DFT (r2SCAN) predicts that cesium tin bromide (space group P4/mbm, No. 127) has an ε∞ of 5.67, a lowest Γ-point optical vibrational wavenumber of -37 1/cm and a top of the phonon spectrum at Γ with the LO–TO correction applied of 154 1/cm.
hybrid DFT (HSE06) predicts that Pb2VO2F5 (space group P-1, No. 2) has a calculated min. direct gap of 3.95 eV.
Experiment gives ThGe (Fm-3m) a volume of 27.63 Å³/atom (diffraction). DFT (r2SCAN) predicts that rock-salt ThGe has an average volume per atom of 28.3 Å3/atom.
optB86b-vdW predicts that AgMgInCl6 (space group P312, No. 149) has a ρ of 3.51 g/cm^3 and a decomposition energy (negative if stable) of 5 meV per atom.
DFT (r2SCAN) gives LuCuS2 (space group R3m, No. 160) a net magnetization of 0.00 μ_B/atom.
r2SCAN+rVV10 predicts that Li2InBr3 (space group Cmcm, No. 63) has a ρ of 4.18 g/cm^3 and an atomisation energy per atom of 3.08 eV/atom.
a learned potential, Reuss's bound at 300 K, on a structure that the potential relaxed and DFT didn't predicts that Na3TmHg2Pb2 (space group R3m) has a bulk modulus in the Reuss approximation at 300 K computed with a machine-learned force field of 29.3 GPa.
Boltzmann equation in PET-MAD, on a structure that the potential relaxed and DFT didn't predicts that K2SiAs2 (space group Ibam, No. 72) (temperature: 300, grain: 50) has a mean phonon thermal conductivity κph at 300 K from the Peierls-Boltzmann equation with a learned interatomic potential of 1.44 W/mK, a largest eigenvalue of the κl tensor at 300 K (MLIP + BTE) of 2.52 W/mK, a smallest eigenvalue of κ_lat (ML potential, phonon BTE, T = 300 K) of 0.74 W/mK, a max/min LTC anisotropy at 300 K (MLIP-BTE) of 3.40, a mean phonon thermal conductivity κph at 300 K for isotopically pure material (Boltzmann transport, machine-learned force field) of 1.46 W/mK and an average phonon linewidth as a percentage of frequency at 300 K from a BTE calculation with a machine learning potential (MLP) of 2.7 %.
r2SCAN+rVV10 predicts that Pt3Al (space group Pm-3m) has a net magnetization of 0.00 μ_B/atom.
hybrid DFT (HSE06) predicts that NaNi2S3 (space group P-3m1) has a calculated min. direct gap of 1.21 eV.
anisotropic Eliashberg theory in r2SCAN gives LaAg2Si2 (space group I4/mmm, No. 139) a Tc (anisotropic Eliashberg, r2SCAN) of 0.0 K.
hybrid DFT (HSE06) predicts that RbK2TbCl6 (space group R3, No. 146) (remark: 4f levels left out) has a calculated band gap of 6.64 eV.
DFT (r2SCAN) gives NaZr2CO2 (space group P-3m1, No. 164) a ρ of 5.49 g/cm^3, a decomposition energy (negative if stable) of 1 meV per atom, an atomisation energy per atom of 6.54 eV/atom and a DOS at EF of 0.16 per eV per atom.
r2SCAN+rVV10 predicts that TlCl (space group Pm-3m) has a net magnetization of 0.00 μ_B/atom.
PET-MAD, Reuss's bound at 300 K (on a structure that the potential relaxed and DFT didn't) gives Hf6RuAl2 (space group P-62m) a bulk modulus in the Reuss approximation at 300 K computed with a machine-learned force field of 109 GPa.
an optimally tuned hybrid (PBE-based, with a spin-orbit correction) gives thallium tetrachlorogallate (space group I41/a, No. 88) a calculated Eg^dir − Eg (optimally tuned hybrid) of 0.18 eV.
PBE, for the best-conducting or the mean polarisation predicts that LiThCu4 (space group F-43m, No. 216) (wavelength: 633, thickness: 10) has a lowest plasmon energy for the most conductive or the average polarisation of 10.23 eV.
PBEsol, harmonic gives ThMgGe (space group I4/mmm) a minimum PBEsol ω_opt at Γ (< 0 if imaginary) of 73 1/cm, a highest Γ-point phonon frequency without LO-TO splitting (PBEsol) of 278 1/cm, a lowest cell-doubling zone-boundary phonon frequency from PBEsol (imaginary frequencies given as negative) of 47 1/cm, a most negative phonon frequency (PBEsol, 0 if no imaginary modes) of 0 1/cm, a maximum phonon frequency (PBEsol) of 302 1/cm and a ⟨ωph⟩ from PBEsol of 152 1/cm.
DFT (r2SCAN) gives NbAuB (space group Cmcm) a net magnetization of 0.00 μ_B/atom.
r2SCAN, of the electrons alone, at long wavelengths gives monoclinic sodium hexachlorozirconate a refractive index of 1.704 and a birefringence Δn of 0.011.
PBEsol, harmonic predicts that NdZnSbO (space group P4/nmm, No. 129) has an antimony mean force constant ⟨F⟩ calculated with PBEsol of 103 N/m.
r2SCAN+rVV10 gives Rb2TlAgCl6 (space group Fm-3m, No. 225) a net magnetization of 0.00 μ_B/atom.
the Bethe-Salpeter equation (on r2SCAN's bands) gives RbCaCl3 (space group Pm-3m) a lowest singlet exciton binding energy from the Bethe–Salpeter equation of 1.047 eV and a splitting between the lowest singlet and the first non-dark singlet of 37 meV.
r2SCAN+rVV10 gives TlIClF (space group P21/m, No. 11) (remark: without LO-TO splitting) a maximum zone-center phonon frequency (no LO-TO splitting) of 339 1/cm.
rev-vdW-DF2 predicts that InGaSeS (space group P-3m1, No. 164) has a ρ of 4.73 g/cm^3 and a decomposition energy (negative if stable) of 37 meV per atom.
hybrid DFT (HSE06) gives Rb2NaY(BO3)2 (space group P-3m1, No. 164) an ε∞ of 2.75, a lowest Γ-point optical vibrational wavenumber of 79 1/cm and a top of the phonon spectrum at Γ with the LO–TO correction applied of 1331 1/cm.
Boltzmann equation in PET-MAD, on a structure that the potential relaxed and DFT didn't predicts that LiSrAs (space group P-6m2, No. 187) (temperature: 300, grain: 50) has a coherence (tunnelling) conductivity normalised to total κL at 300 K (BTE, MLIP force constants) of 1 %, a relative contribution of four-phonon processes to the scattering of heat-carrying modes at 300 K, from the Boltzmann transport equation with a machine-learned potential of 29 %, a phonon mean free path at which the normalized cumulative κL reaches 0.5 (BTE with an MLFF, T = 300 K) of 14.0 nm, a lattice thermal conductivity κa at 300 K (Boltzmann transport, ML potential) of 3.70 W/mK, a lattice contribution to the thermal conductivity along b at 300 K (Boltzmann transport, ML interatomic potential) of 3.70 W/mK and a lattice thermal conductivity along [001] at 300 K obtained by solving the BTE with MLIP force constants of 4.35 W/mK.
DFT (r2SCAN) gives TiAu2Zn (space group P4/mmm, No. 123) a ρ of 12.92 g/cm^3, an atomisation energy per atom of 3.63 eV/atom and a DOS at EF of 0.504 per eV per atom.
DFT (r2SCAN) gives LiSnBr3 (space group R3c, No. 161) a calculated min. direct gap of 3.52 eV.
r2SCAN, for the best-conducting or the mean polarisation predicts that KTl3 (space group P63/mmc, No. 194) has a lowest plasmon energy for the most conductive or the average polarisation of 9.24 eV.
r2SCAN+rVV10 gives ordered ZrAs0.5P0.5 (space group R-3m, No. 166) an average volume per atom of 19.3 Å3/atom.
DFT (r2SCAN) predicts that WTeO6 (space group P312, No. 149) (remark: without LO-TO splitting) has a maximum zone-center phonon frequency (no LO-TO splitting) of 919 1/cm.